Calculated properties

| Formula | Symmetry | System | expt. | Functional | Remark | Result |
|---|---|---|---|---|---|---|
| La3S4 | I-43d | - | a = 8.748 Å (Th3P4 type) | HSE06+D3 | - | a 8.568 Å |
| SnBaS2 | P21/c | - | volume = 28.57 Å³/atom (diffraction) | AM05 | - | V/N 29 Å3/atom |
| brannerite-type V2MgO6 | - | - | a = 9.28, b = 3.501, c = 6.731 Å (powder, X-ray diffraction, on the paper's own axes) | r²SCAN | - | a 9.327 Å; cell length b 3.439 Å; unit-cell parameter c 6.784 Å; lattice parameter β 111.58 deg |
| Li2GeO3 | Cmc21 | - | optical gap = 6.0 eV | r²SCAN | - | calculated energy gap 4.4 eV |
| CaCl2-type CaBr2 | Pnnm | - | volume = 32.74 Å³/atom (diffraction) | r2SCAN-L | - | V/N 32 Å3/atom |
| ReK2H9 | P-62m | - | a = 9.585, c = 5.532 Å (powder, synchrotron X-ray diffraction) | revTPSS | - | a 9.531 Å; unit-cell parameter c 5.529 Å |
| CoPS3 | C2/m | - | - | r2SCAN+D4 | in its own antiferromagnetic order | magnetic moment per atom 0.0 μB per atom |
| NaCl-type TmTe | - | 4f electrons in the valence | C44 = 18.6 GPa (single crystal, 300 K) | GGA-PBEsol | - | C33 126 GPa; C44 20.2 GPa; C66 20.2 GPa |
| RbFeMo2O8 | P-3m1 | - | - | r2SCAN+D3 | D3 may have made this false; the highest of several in any direction; with HSE06's ε∞ | longitudinal optical phonon frequency at the Γ point 968 cm-1 |
| WTe2 | Pmn21 | - | - | OFR2 | - | magnetic moment per atom 0.0 μB per atom |
| MoCdTeO6 | P-421m | on the r2SCAN+rVV10 structure | band gap = 3.59 eV (tetragonal) | an optimally tuned hybrid with spin-orbit coupling | - | calculated direct band gap 4.97 eV |
| Hf3Si2 | P4/mbm | - | a = 6.982 Å (powder, Debye-Scherrer X-ray diffraction) | DFT-LDA | - | a 6.924 Å; unit-cell parameter c 3.568 Å |
| ScNdO3 | Pnma | - | - | rVV10 | - | enthalpy of formation -3.7 eV atom⁻¹ |
| NaNO2 | Imm2 | - | bulk modulus = 21.9 GPa (single crystal, diamond-anvil single-crystal XRD) | GGA-PBEsol | - | bulk modulus B 26 GPa |
| epsilon-FeSi | P213 | - | formation enthalpy = -19.2 kcal/mol (298 K, listed as formation energy) | r2SCAN+rVV10 | - | enthalpy of formation -0.3 eV atom⁻¹ |
| ScNi2 | Fd-3m | - | formation enthalpy = -129 kJ/mol (give or take 0.024, by direct synthesis calorimetry) | HSE | - | enthalpy of formation -0.4 eV atom⁻¹ |
| Fe2SrAs2 | I4/mmm | - | a = 3.928, c = 12.392 Å (tetragonal ThCr2Si2-type (122), powder X-ray diffraction) | r2SCANh | - | a 3.983 Å; unit-cell parameter c 12.918 Å |
| YbB6 | Pm-3m | - | band gap = 0.3 eV (approximate, between B 2p valence and Yb 5d conduction states) | PBE0 | - | calculated direct band gap 0.51 eV |
| Li6Rb5B11O22 | C2 | - | - | r2SCAN+D3 | - | enthalpy of formation -2.5 eV atom⁻¹ |
| baghdadite (ZrCa3Si2O9) | - | - | - | r2SCAN+D3 | - | high-frequency dielectric constant 3.13 |
| α-Zr | P63/mmc | - | shear modulus = 36.2 GPa (hcp, commercially pure (unalloyed reactor grade and grade 702)), Young's modulus = 98 GPa (hcp), Poisson's ratio = 0.34 (alpha, hcp), C11 = 143.4 GPa (hcp, single crystal, 298 K), C12 = 72.8 GPa (hcp, single crystal, 298 K), C13 = 65.3 GPa (single crystal, 298 K) | HSE06+D3 | - | modulus of elasticity in shear (isotropic) 53.8 GPa; polycrystalline elastic modulus E 138 GPa; Poisson coefficient ν in the isotropic approximation 0.283; C11 183 GPa; C12 64.8 GPa; C13 66.1 GPa |
| InBa2SbSe5 | Cmc21 | - | a = 4.305, b = 18.968, c = 13.034 Å (153 K, X-ray diffraction, on the paper's own axes) | DFT-LDA | - | a 4.239 Å; cell length b 18.654 Å; unit-cell parameter c 12.833 Å |
| Mn2SiO4 | Pnma | - | - | PBE0 | - | calculated direct band gap 4.52 eV |
| chalcopyrite AlCuSe2 | - | on the r2SCAN structure | band gap = 2.67 eV (direct) | B3LYP | - | calculated direct band gap 2.60 eV |
| chalcopyrite SnZnP2 | - | - | - | optB88-vdW | - | V/N 23 Å3/atom |
| cubic CdF2 | - | - | formation enthalpy = -700 kJ/mol (298 K, thermochemical tables) | r²SCAN | - | enthalpy of formation -2.5 eV atom⁻¹ |
| inverse spinel Fe2NiO4 | Imma | - | Fe2NiO4 (spinel, Fd-3m): highest zone-centre phonon = 700 cm⁻¹ (powder, Raman) | rev-vdW-DF2 | without LO-TO splitting | highest-frequency Γ mode without LO–TO splitting 611 cm-1 |
| AgTe | Pnma | - | a = 20.1, b = 8.882, c = 4.614 Å (diffraction, on the paper's own axes) | r2SCAN+D3 | - | a 19.878 Å; cell length b 8.932 Å; unit-cell parameter c 4.651 Å |
| Bi2Cs3I6Cl3 | P-3m1 | - | - | vdW-DF-cx | - | V/N 41 Å3/atom |
| wurtzite-derived BeSiN2 | - | - | - | rVV10 | - | modulus of elasticity in shear (isotropic) 175 GPa; polycrystalline elastic modulus E 414 GPa; Poisson coefficient ν in the isotropic approximation 0.181; C11 486 GPa; C12 112 GPa; C13 69.3 GPa |
| MnGeAs2 | I-42d | - | - | LAK | - | spin moment of manganese 4.23 μB |
| 3C-SiC | F-43m | - | C44 = 256 GPa (β, single crystal, 298 K) | PBE0 | - | C33 418 GPa; C44 261 GPa; C66 261 GPa |